compound, symmetry, functional, remark, atomic volume [Å^3/atom], observed
Ti2SnSi3O12, P1, SevenNet-0+D3(BJ) (machine-learned potential), -, 15.4, -
PdTa2S5Se, No. 8, PBE+D3(BJ), -, 19.1, -
GeSiS2O2, No. 5, PBEsol, -, 19.1, -
HfZrN2, P-6m2, PET-OMat-S (machine-learned potential), -, 11.9, -
In2Al3P2As3, No. 8, MACE-MPA-0 (machine-learned potential), -, 24.4, -
WSO2, No. 123, r2SCAN, -, 17.0, -
HfZrSiGeO8, No. 119, PBEsol, -, 11.2, -
WTeMoO9, No. 156, PET-OMat-S (machine-learned potential), -, 14.0, -
Mn4Pt5Ni7, Cmm2, PET-OMat-S (machine-learned potential), -, 12.9, -
tantalum hemicarbide, No. 140, r2SCAN, -, 12.9, "Ta2C (P-3m1): volume = 13.77 Å³/atom (293 K, diffraction)"
Zn3Tl3AlGa2O12, No. 8, MACE-MPA-0+D3(BJ) (machine-learned potential), -, 12.4, -
MgCd3SSeTe2, No. 25, PBEsol, -, 29.7, -
trimanganese silicide, No. 225, PBE, doubtful, 11.2, volume = 11.67 Å³/atom (diffraction)
Ga4PAsSb2, No. 8, PBEsol, -, 24.7, -
ordered ZnSe0.5Te0.5, No. 156, SevenNet-0 (machine-learned potential), -, 26.6, -
ordered Si0.5Ge0.5, No. 45, Tersoff (force field), -, 19.6, -
RuCoAl2, No. 123, PBEsol, -, 12.4, -
vulcanite (copper monotelluride), -, PBE+D3(BJ), -, 21.3, volume = 21.37 Å³/atom (diffraction)
GaAlO3, No. 155, PBEsol, -, 9.2, -
BAlAsBi, No. 160, LDA, -, 21.2, -
2H-ScCuO2, P63/mmc, r2SCAN, -, 12.7, "volume = 12.77 Å³/atom (100 K, diffraction)"
Sb4Se3SI4, No. 6, PET-MAD-S 1.6+D3(BJ) (machine-learned potential), -, 31.5, -
SrIn2P2, No. 194, PET-OMAD-S+D3(BJ) (machine-learned potential), -, 24.7, "volume = 25.86 Å³/atom (90 K, diffraction)"
HfZrTiGeO8, No. 47, PBE, -, 11.6, -